| crystal | space group | system | functional | E<sub>vac</sub> − E<sub>F</sub> [eV] | measured |
|---|---|---|---|---|---|
| hexagonal NiSb | - | (20-21) face, NM calculation | DFT (r2SCAN) | 4.65 | - |
| Mo<sub>2</sub>TiB<sub>2</sub> | #127 | (301) face | DFT (r2SCAN) | 4.16 | - |
| Co<sub>3</sub>Ti<sub>2</sub>Sc | #123 | (213) face | DFT (r2SCAN) | 3.54 | - |
| TmFe3Si2 | P6/mmm | (10-11) surface | DFT (r2SCAN) | 4.31 | - |
| GaY<sub>2</sub>Si | #11 | (10-1) face | DFT (r2SCAN) | 2.48 | - |
| PdAu3 | I4/mmm | (213) surface | DFT (r2SCAN) | 5.14 | - |
| RhOsHf<sub>2</sub> | #225 | (111) face | DFT (r2SCAN) | 3.70 | - |
| α-Y | - | (0001) face | DFT (r2SCAN) | 3.30 | Y (P63/mmc): work function 3.1 eV (photoelectric measurement) |
| Zr<sub>5</sub>N<sub>2</sub> | #15 | (21-1) face | DFT (PBEsol) | 3.18 | - |
| Ru<sub>5</sub>Zr<sub>4</sub>Y | #123 | (001) face | DFT (r2SCAN) | 2.42 | - |
| InCo<sub>2</sub>Zr<sub>2</sub> | #127 | (111) face | DFT (r2SCAN) | 3.83 | - |
| IrO2 | Pa-3 | (100) surface | DFT (r2SCAN) | 5.51 | - |
| AlHf<sub>2</sub> | #140 | (112) face | DFT (PBEsol) | 3.85 | - |
| FeAl | P4/mmm | (210) surface | DFT (r2SCAN) | 4.30 | - |
| Pd<sub>3</sub>S<sub>4</sub> | #227 | (211) face | DFT (r2SCAN) | 5.30 | - |
| PbBaP | #129 | (210) face | DFT (r2SCAN) | 3.23 | - |